MgAl2GeP4 (I-42m)
functional: HSE06 hybrid DFT
calculated bandgap: 2.18 eV

PaHf2O2N3 (Cmcm)
functional: HSE06 hybrid DFT
calculated bandgap: 3.54 eV

As15Te2S16Br15 (P1)
functional: HSE06+D3
calculated bandgap: 1.17 eV

MgB2C2 (P-31m)
functional: DFT (PBEsol)
calculated bandgap: 0.68 eV

MgAlSiN3 (Cc)
functional: HSE06 hybrid DFT
calculated bandgap: 5.50 eV

W3Te4Se2 (C2/c)
functional: HSE06 hybrid DFT
calculated bandgap: 1.32 eV

zircon-type LuVO4 (I41/amd)
functional: HSE06 hybrid DFT
calculated bandgap: 4.48 eV
experiment: band gap = 3.76 eV (optical absorption)

Rh2TlAs2 (I4/mmm)
functional: r2SCAN meta-GGA
calculated bandgap: 0.00 eV

Sr3SiO (Pnma)
functional: HSE06 hybrid DFT
calculated bandgap: 0.76 eV
experiment: optical gap = 0.84 eV (from a Tauc plot for a direct gap, at room temperature, by diffuse reflectance, on a pressed powder)

Ca7BeZn16Sb16 (P3m1)
functional: HSEsol
calculated bandgap: 0.00 eV

Bi2W3O12 (Pca21)
functional: r2SCAN meta-GGA
calculated bandgap: 2.74 eV

AgGa15O16F16 (P2)
functional: HSE06 hybrid DFT
calculated bandgap: 2.46 eV